Simulation summary

| compound | space group | system | theory | remark | result | experiment |
|---|---|---|---|---|---|---|
| GeAl2SiO6 | P-6m2 | at 3 GPa | PBE | - | a-axis length 3.166 Å; lattice constant c 12.07 Å; ρ 3.973 g cm⁻³; mean nearest-neighbour distance 1.868 Å; Ge-site bond length averaged over the 3 nearest neighbours 1.828 Å | - |
| monoclinic Ni2CoFe5B8 | #6 | +2% uniaxial strain along [100] | PBEsol | - | a-axis length 5.342 Å; b lattice parameter 2.955 Å; lattice constant c 7.837 Å; ρ 7.275 g cm⁻³; mean nearest-neighbour distance 1.945 Å; min. Co–1NN distance 2.090 Å | - |
| tetragonal RuHfSr2O6 | #87 | - | PBE | - | a-axis length 5.685 Å; lattice constant c 8.131 Å; ρ 6.960 g cm⁻³; mean nearest-neighbour distance 2.138 Å; min. O–1NN distance 2.000 Å; maximum first-shell O–neighbour separation r_max 2.066 Å | - |
| monoclinic TiHfY2O7 | #8 | -0.5% biaxial strain in the (100) plane | PBEsol | - | a-axis length 6.773 Å; b lattice parameter 9.346 Å; lattice constant c 5.354 Å; ρ 5.136 g cm⁻³; mean nearest-neighbour distance 1.939 Å; min. Hf–1NN distance 1.949 Å | - |
| monoclinic AlGaO3 | #8 | -0.5% biaxial strain in the (001) plane | PBE | - | a-axis length 12.12 Å; b lattice parameter 2.996 Å; lattice constant c 5.808 Å; ρ 4.691 g cm⁻³; mean nearest-neighbour distance 1.840 Å; min. O–1NN distance 1.790 Å | - |
| alpha-WP2 | - | -1.5% biaxial strain in the (001) plane | PBE | - | a-axis length 8.398 Å; b lattice parameter 3.142 Å; lattice constant c 7.550 Å; ρ 9.349 g cm⁻³; mean nearest-neighbour distance 2.381 Å; min. P–1NN distance 2.178 Å | WP2 (alpha, monoclinic OsGe2-type, C2/m): a = 8.49, b = 3.162, c = 7.456 Å (single crystal, single-crystal X-ray diffraction, on the paper's own axes); unstrained WP2 (α, C2/m): density 9.3 g/cm³ |
| rhombohedral LaSb2FeO6 | #146 | - | PBEsol | - | a-axis length 5.955 Å; lattice constant c 14.25 Å; ρ 6.079 g cm⁻³; mean nearest-neighbour distance 2.054 Å; min. O–1NN distance 2.009 Å; maximum first-shell O–neighbour separation r_max 2.274 Å | - |
| cubic Fe21Sc2B6 | #225 | - | PBE | - | a-axis length 10.72 Å | - |
| orthorhombic InScYN3 | #44 | - | PBEsol | - | a-axis length 3.310 Å; b lattice parameter 4.694 Å; lattice constant c 9.823 Å; ρ 6.325 g cm⁻³; mean nearest-neighbour distance 2.286 Å; min. N–1NN distance 2.245 Å | - |
| InTaO4 | P-4m2 | - | PBEsol | - | a-axis length 3.510 Å; lattice constant c 5.432 Å; ρ 8.928 g cm⁻³; mean nearest-neighbour distance 2.026 Å | - |
| LuRhCo | Imma | +3% biaxial strain in the (001) plane | PBEsol | - | a-axis length 5.019 Å; b lattice parameter 5.417 Å; lattice constant c 6.948 Å; ρ 11.84 g cm⁻³; mean nearest-neighbour distance 2.633 Å; min. Rh–1NN distance 2.535 Å | - |
| YBaCuFeO5 | P4mm | - | PBEsol | - | a-axis length 3.856 Å; lattice constant c 7.543 Å; ρ 6.303 g cm⁻³; mean nearest-neighbour distance 2.059 Å; min. O–1NN distance 1.839 Å; maximum first-shell O–neighbour separation r_max 1.966 Å | a = 3.871, c = 7.663 Å (powder XRD) |
| orthorhombic CaCO3 | #62 | - | PBE | - | a-axis length 6.668 Å; b lattice parameter 8.522 Å; lattice constant c 4.543 Å; ρ 2.575 g cm⁻³; mean nearest-neighbour distance 1.515 Å; min. C–1NN distance 1.292 Å | a = 5.743, b = 4.962, c = 7.969 Å (diffraction, on the paper's own axes), density 2.93 g/cm³ (aragonite, mineral specific gravity) |
| ScNbO4 | Pmn21 | -1% uniaxial strain along [001] | PBEsol | - | a-axis length 3.384 Å; b lattice parameter 7.608 Å; lattice constant c 5.253 Å; ρ 4.956 g cm⁻³; mean nearest-neighbour distance 1.960 Å; min. O–1NN distance 1.840 Å | - |
| monoclinic ordered NiGe0.25Si0.75 | #6 | -0.75% uniaxial strain along [001] | LDA | - | a-axis length 5.097 Å; b lattice parameter 3.376 Å; lattice constant c 5.481 Å; ρ 6.896 g cm⁻³; mean nearest-neighbour distance 2.254 Å; min. Ni–1NN distance 2.233 Å | - |
| NaLaTi2O6 | P4/mmm | +1% biaxial strain in the (110) plane | r2SCAN | - | a-axis length 3.872 Å; lattice constant c 7.905 Å; ρ 4.956 g cm⁻³; mean nearest-neighbour distance 2.092 Å; min. Na–1NN distance 2.714 Å; maximum first-shell Na–neighbour separation r_max 2.861 Å | - |
| L12 GaPt3 | - | - | PBE | - | a-axis length 3.941 Å; ρ 17.77 g cm⁻³; mean nearest-neighbour distance 2.787 Å | a = 3.892 Å (γ', AuCu3 type) |
| hexagonal WHfN2 | #187 | +1.2% biaxial strain in the (0001) plane | PBE | - | a-axis length 3.001 Å; lattice constant c 5.688 Å; ρ 14.61 g cm⁻³; mean nearest-neighbour distance 2.204 Å; min. W–1NN distance 2.165 Å; maximum first-shell W–neighbour separation r_max 2.165 Å | - |
| trigonal BiSnCuAu | #156 | - | PBE | - | a-axis length 4.445 Å; lattice constant c 5.372 Å; ρ 10.63 g cm⁻³; mean nearest-neighbour distance 2.738 Å | - |
| rhombohedral perovskite NiLaO3 | - | - | PBEsol | - | a-axis length 5.412 Å; lattice constant c 12.94 Å; ρ 7.457 g cm⁻³; mean nearest-neighbour distance 2.021 Å | a = 5.457, c = 13.146 Å (diffraction), density 7.219 g/cm³ (rhombohedral) |
| LuYAl2O6 | R32 | - | PBE | - | a-axis length 5.279 Å; lattice constant c 12.68 Å; ρ 6.734 g cm⁻³; mean nearest-neighbour distance 1.964 Å; min. Lu–1NN distance 2.183 Å; maximum first-shell Lu–neighbour separation r_max 2.183 Å | - |
| infinite-layer CuCaO2 | - | - | PBE | - | a-axis length 3.877 Å; lattice constant c 3.203 Å; ρ 4.677 g cm⁻³; mean nearest-neighbour distance 2.083 Å | a = 3.853, c = 3.177 Å (powder) |
| trigonal S | #152 | - | PBE | doubtful | a-axis length 5.173 Å | - |
| monoclinic ordered Ta0.75Nb0.25NO | #8 | +2% biaxial strain in the (001) plane | r2SCAN | - | a-axis length 13.35 Å; b lattice parameter 3.939 Å; lattice constant c 6.688 Å; ρ 7.515 g cm⁻³; mean nearest-neighbour distance 1.955 Å; min. Ta–1NN distance 1.910 Å | - |